Within HSE06, rock-salt BaTe (Fm-3m) is found to have a computed minimum vertical gap between the valence and conduction bands of 2.71 eV and a computed Eg^SOC of 2.01 eV.
Within r2SCAN+U+rVV10, triclinic CuV2O6 is found to have a computed minimum vertical gap between the valence and conduction bands of 2.01 eV.
orthorhombic Ca2BN2Cl (Pnma) was studied in HSE06, where its computed minimum vertical gap between the valence and conduction bands equals 4.60 eV. Experimentally, Ca2BN2Cl (Pnma) has a band gap of 3.99 eV (powder, diffuse reflectance).
rhombohedral PbCdF6 (R-3) was studied in HSE06, where its computed minimum vertical gap between the valence and conduction bands equals 4.30 eV.
SrP (P-62m) was studied in HSE06, where its computed minimum vertical gap between the valence and conduction bands equals 1.84 eV and its computed Eg^SOC equals 1.12 eV.
calcite-type GaBO3 (R-3c) was studied in HSE06, where its computed minimum vertical gap between the valence and conduction bands equals 6.24 eV, its computed Eg^SOC equals 6.24 eV, its mass density equals 4.978 g/cm³ and its formation energy ΔEcp relative to the most competing phases equals -8 meV per atom.
monoclinic Ba2SiTe4 (P21/m) was studied in HSE06, where its computed minimum vertical gap between the valence and conduction bands equals 1.90 eV and its computed Eg^SOC equals 1.67 eV.
orthorhombic Ba4B2ON4 (Cmce) was studied in HSE06, where its computed minimum vertical gap between the valence and conduction bands equals 4.21 eV.
Within r2SCAN+U, orthorhombic HoAlO3 (remark: 4f levels left out) is found to have a computed minimum vertical gap between the valence and conduction bands of 6.60 eV.
orthorhombic Ti3O3N2 (Cmcm) was studied in HSE06, where its computed minimum vertical gap between the valence and conduction bands equals 2.90 eV, its mass density equals 4.03 g/cm³ and its formation energy ΔEcp relative to the most competing phases equals 13 meV per atom.
tetragonal CuInSiS4 (I-4) was studied in HSE06, where its computed minimum vertical gap between the valence and conduction bands equals 2.80 eV and its computed Eg^SOC equals 2.73 eV.
L-Mg2NF was studied in HSE06, where its computed minimum vertical gap between the valence and conduction bands equals 3.67 eV.
Within HSE06, tetragonal CaGa2GeN4 (I-42m) is found to have a computed minimum vertical gap between the valence and conduction bands of 2.89 eV.
Within HSE06, monoclinic CuScSeS (C2/m) is found to have a computed minimum vertical gap between the valence and conduction bands of 1.77 eV.
rhombohedral ordered MgSe0.5S0.5 (R-3m) was studied in HSE06, where its computed minimum vertical gap between the valence and conduction bands equals 3.74 eV.
Within HSE06, orthorhombic Ag2CdSiS4 (Pmn21) is found to have a computed minimum vertical gap between the valence and conduction bands of 2.24 eV. When it is measured, the band gap is 2.56 eV (powder, diffuse reflectance).